Within r2SCAN+D3(BJ), 1T-NbS2 (uniaxially strained by -0.5% along [0001]) is found to have a volume per atom of 19.1 A^3/atom.
HfTi3Si4 (Pmmm) (uniaxially strained by -2% along [100]) was studied in PBEsol, where its volume per atom equals 14.8 A^3/atom.
CoMn (P4/mmm) was studied in PBEsol, where its volume per atom equals 10.2 A^3/atom.
Within r²SCAN, TiC (P-6m2) is found to have a volume per atom of 10.8 A^3/atom. Measurements on TiC (Fm-3m) find a volume of 10.13 Å³/atom (diffraction).
Fe2Pd4SeS3 (Cm) was studied in PET-OMat-S (machine-learned potential), where its volume per atom equals 15.0 A^3/atom.
GaAlP2 (Cm) was studied in PBEsol, where its volume per atom equals 20.3 A^3/atom.
Within PET-OMAD-S (machine-learned potential), BaWAs3 (C2/m) is found to have a volume per atom of 28.0 A^3/atom.
Within HSE06+D3, C10H10F6BrN2P (C2/m) is found to have a volume per atom of 11.8 A^3/atom.
Cr5B3 (I4/mcm) (-1.5% biaxial strain in the (001) plane) was studied in HSE06, where its volume per atom equals 8.7 A^3/atom. Experimentally, unstrained Cr5B3 (I4/mcm) has a volume of 9.91 Å³/atom (diffraction).
Within rVV10, C2N4O4Te3 (C2/c) is found to have a volume per atom of 17.3 A^3/atom.
In5C3N (P63mc) (+0.75% biaxial strain in the (10-10) plane) was studied in PBEsol, where its volume per atom equals 16.7 A^3/atom.
CeMnCuGe2 (I-4m2) was studied in PBEsol, where its volume per atom equals 17.2 A^3/atom.
Within EAM (force field), Fe3Cu5 (P2/m) (external pressure of 4 GPa) is found to have a volume per atom of 11.6 A^3/atom.
Within LDA, Rh2Pt2Ni3Al7 (P4/mmm) is found to have a volume per atom of 12.6 A^3/atom.
In2Ga2PSb3 (R-3m) was studied in HSE12s, where its volume per atom equals 23.9 A^3/atom.
Within PBEsol, SmAgAuGa2 (P4/nmm) is found to have a volume per atom of 20.2 A^3/atom.
MnCo4Ni (P2/m) was studied in PBEsol, where its volume per atom equals 10.5 A^3/atom.
A15 Mo3Si ((001)-plane biaxial strain: +1.5%) was studied in PBEsol, where its volume per atom equals 14.7 A^3/atom. Measurements on unstrained Mo3Si (Pm-3n) find a volume of 14.61 Å³/atom (diffraction).
Within HSE06, Sc5Ga3N8 (Cmmm) is found to have a volume per atom of 10.7 A^3/atom.
Within HSE06, RhNiCu3Al5 (P4mm) (+1% biaxial strain in the (100) plane) is found to have a volume per atom of 13.0 A^3/atom.
hexagonal Laves phase Mn2Co3Ge (P63/mmc) was studied in r²SCAN, where its volume per atom equals 12.8 A^3/atom.
C14H16N2O6 (P-1) (external pressure of 2 GPa) was studied in r2SCAN+D3(BJ), where its volume per atom equals 7.7 A^3/atom. When C14H16N2O6 (P-1) at ambient pressure is measured, the volume is 9.51 Å³/atom (298 K, diffraction).
Ti3Ag2 (I4/mmm) was studied in HISS, where its volume per atom equals 17.0 A^3/atom.
Within PET-MAD-S 1.6 (machine-learned potential), Y4ZrN5 (I4/m) is found to have a volume per atom of 14.2 A^3/atom.